DFT results

1. BaMg2As2O8 (space group R-3): evGW@r2SCAN computed lowest direct band-gap energy E_dir 7.591 eV
2. TlPF6 (space group R-3m, no. 166): PET-MAD-S 1.6 (machine-learned potential) volume per atom 14.8 Å³ per atom; vs experiment: TlPF6 (Pa-3): volume = 15.64 Å³/atom (diffraction)
3. ordered PbS0.5Se0.25Te0.25 (space group P4mm, no. 99): r2SCAN+SOC volume per atom 30.0 Å³ per atom
4. ZrGe (space group Fm-3m, no. 225): r²SCAN volumetric mass density 6.646 g/cm³, ⟨d_NN⟩ 2.736 Å, lattice constant a 5.471 Å, mean bond length between the Ge site and its 6 nearest neighbours 2.736 Å